With rev-vdW-DF2, we obtain for BN (space group Fmm2) ((010)-plane biaxial strain: -1%) (remark: without LO-TO splitting) a top zone-centre optical mode of 1398 cm⁻¹. In the lab, unstrained BN (hexagonal, AA' stacking, P63/mmc) shows a highest zone-centre phonon of 1366 cm⁻¹ (Raman spectroscopy). With DFT-PBEsol, we obtain for 8H-SZn (under biaxial strain of +1.6% in the (11-20) plane, other dimensions fixed) (remark: without LO-TO splitting) a top zone-centre optical mode of 326 cm⁻¹. Experimentally, unstrained SZn (F-43m) has a highest zone-centre phonon of 276.9 cm⁻¹ (inelastic neutron scattering at room temperature). With DFT (r2SCAN), we obtain for AgAuBa4Mg2Sn4 (space group Imm2) (remark: without LO-TO splitting) a top zone-centre optical mode of 256 cm⁻¹. With DFT-PBEsol, we obtain for HgO (space group P63mc) (remark: without LO-TO splitting) a top zone-centre optical mode of 323 cm⁻¹.